DFT results

compound & space group & case & experiment & method & calculated bandgap energy [eV] \\
\hline
monoclinic GeSi$_5$C$_5$Sn & Cm, No. 8 & - & - & r²SCAN & 0.00 \\
orthorhombic PtNiSi$_2$ & Pmn2$_1$, No. 31 & -1.5% strain applied along the [010] axis & - & vdW-DF-cx & 0.00 \\
Co2Ir2NiCu3 & P1 & - & - & PBE & 0.00 \\
hexagonal BP & P$\bar{6}$m2, No. 187 & - & BP (F-43m): band gap 2.0 eV (300 K) & HSE06@PBE & 1.01 \\
Zn6Se5Te & R3 & - & - & PW91 & 1.34 \\
monoclinic In$_2$Ga$_3$AlAs$_6$ & Cm, No. 8 & under biaxial strain of +1.5% in the (001) plane, other dimensions fixed & - & HSE06 & 0.79 \\
InB2N3 & Cmc21 & -0.75% biaxial strain in the (100) plane & - & PBE+D4 & 1.07 \\
cubic Rb$_2$SnF$_6$ & Fm$\bar{3}$m, No. 225 & - & - & r2SCAN0 & 9.23 \\